First-principles data

| Formula | Space group | Case | Method | Volume per atom [Å³/atom] | observed |
|---|---|---|---|---|---|
| B1 hafnium nitride | - | - | DFT-PBE | 11.6 | volume = 11.53 Å³/atom (diffraction) |
| SnSi5 | P3m1, No. 156 | - | PET-MAD-S 1.6 (machine-learned potential) | 22.4 | - |
| TaNbN2 | C2/m, No. 12 | at 6 gigapascals | MACE-MPA-0 (machine-learned potential) | 10.9 | - |
| double perovskite strontium copper tungstate | - | under uniaxial strain of +1.5% in the [100] direction | DFT-PBE | 12.9 | unstrained Sr2CuWO6 (I4/m): volume = 12.40 Å³/atom (diffraction) |
| Ba2Co4P3As | Amm2, No. 38 | - | DFT-PBE | 18.4 | - |
| ZrSi2-type hafnium digermanide | - | ε_biax = +0.5% in the (001) plane | PET-OMAD-S (machine-learned potential) | 17.5 | unstrained HfGe2 (Cmcm): volume = 18.03 Å³/atom (diffraction) |
| cubic zinc sulfide | - | ε_biax = +3% in the (001) plane | Stillinger-Weber (force field) | 20.2 | unstrained ZnS (F-43m): volume = 20.51 Å³/atom (diffraction) |
| Zr2GeSiO8 | Pmmm, No. 47 | - | DFT-PBE | 11.0 | - |
| WMoRuCo | Pmmm, No. 47 | - | DFT-PBE | 14.0 | - |
| Hf2ZrCN2 | C2/m, No. 12 | chemically ordered, C2/m | PET-OMAD-S (machine-learned potential) | 11.8 | - |
| TaPtS4 | P2/m | at 1.5 GPa | r²SCAN+D3(BJ) | 19.1 | - |
| cubic rubidium cadmium chloride | Pm-3m, No. 221 | - | r²SCAN+rVV10 | 27.8 | RbCdCl3 (Pnma): volume = 26.90 Å³/atom (diffraction) |